Simulation summary

Cd3S2Se [I-4m2] was studied in HSE06+D3(BJ), where its computed smallest valence-to-conduction band gap at the same k-point equals 1.923 eV.
Within GGA-PBEsol, alpha-lithium aluminum oxide (+1% biaxial strain in the (11-20) plane) is found to have a computed smallest valence-to-conduction band gap at the same k-point of 6.087 eV.
Cd2SeTe [P3m1] was studied in WC (remark: doubtful: the gap is so narrow that the bands may be crossed or inverted), where its computed smallest valence-to-conduction band gap at the same k-point equals 0.088 eV.
cubic LAO [Pm-3m, #221] (-1% biaxial strain in the (111) plane) was studied in GGA-PBE, where its computed smallest valence-to-conduction band gap at the same k-point equals 3.462 eV. In experiments on unstrained LaAlO3 (R-3c), the band gap is 5.6 eV (single crystal, optical measurement).
HfZrGe2O8 [P2, #3] (+3.38% shear strain between [010] and [001]) was studied in mBJ, where its computed smallest valence-to-conduction band gap at the same k-point equals 4.781 eV.
Within HSE06@PBE, c-sodium tetraselenophosphate is found to have a computed smallest valence-to-conduction band gap at the same k-point of 2.085 eV.
Within HSEsol, BaMgGe [F-43m, #216] is found to have a computed smallest valence-to-conduction band gap at the same k-point of 1.120 eV.
Within HSE06@PBE, BiGaO3 [R-3c, #167] is found to have a computed smallest valence-to-conduction band gap at the same k-point of 3.702 eV.
Within SCAN, In3B4P7 [Cm] (at 2 GPa) (remark: doubtful) is found to have a computed smallest valence-to-conduction band gap at the same k-point of 0.486 eV.
Within HSE06@PBE, ordered Ga0.875Al0.125As [P3m1, #156] is found to have a computed smallest valence-to-conduction band gap at the same k-point of 1.308 eV.
Within DFT-LDA, Zn6S2Se3Te [P3m1, #156] is found to have a computed smallest valence-to-conduction band gap at the same k-point of 0.301 eV.
Zn2SnSiO6 [R3, #146] (+1.2% biaxial strain in the (0001) plane) was studied in PBE0@PBE, where its computed smallest valence-to-conduction band gap at the same k-point equals 4.981 eV.